Task: estimate the HSE06 hybrid DFT result for Li2SnTeO6 (#34).
Answer: static dielectric constant 14.5

Task: estimate the r2SCAN+U, with HSE06's ε∞ result for Mg2CoNb2O8 (C2/c).
Answer: static dielectric constant 15.7

Q: What does r2SCAN meta-GGA give for Zr7O11N2 (#1)?
A: The static dielectric constant is 31.1.

Task: estimate the r2SCANh result for ilmenite-type silver antimonate.
Answer: static dielectric constant 9.8

Task: estimate the HSE06 hybrid DFT result for corundum-type gallium oxide.
Answer: static dielectric constant 14.2
Experimentally, Ga2O3 (alpha, corundum, R-3c) has a static permittivity of 18.01 (film, along c, 300 K, infrared ellipsometry with LST relation).

Q: What does r2SCAN+U, with HSE06's ε∞ give for RbNa2CrO4 (P21/m)?
A: The static dielectric constant is 8.2.

Task: estimate the r2SCANh result for silver bismuth tungstate (#12).
Answer: static dielectric constant 37.3

Q: What does r2SCAN meta-GGA give for calcium sulfate (#180)?
A: The static dielectric constant is 5.9.
In experiments on CaSO4 (anhydrite, Cmcm), the static permittivity is 6.5 (at 1 MHz).

Task: estimate the r2SCANh result for CuAu-ordered Ga0.5Al0.5As.
Answer: static dielectric constant 11.2

Task: estimate the r2SCAN meta-GGA result for Bi24Nb2O41 (#16).
Answer: static dielectric constant 55.4

Task: estimate the r2SCAN meta-GGA result for NbCoSn half-Heusler.
Answer: static dielectric constant 34.2

Task: estimate the PBE0 result for Sc4In2O9 (#165).
Answer: static dielectric constant 15.6

Q: What does r2SCAN meta-GGA give for Bi2Si3O9 (P63/m)?
A: The static dielectric constant is 9.8.

Task: estimate the r2SCANh result for CuGaTeS (Cc).
Answer: static dielectric constant 10.8

Q: What does HSE06 hybrid DFT give for orthorhombic zinc silicon nitride (#33)?
A: The static dielectric constant is 9.2.

Q: What does HSEsol give for MgGa2Te4 (#82)?
A: The static dielectric constant is 9.9.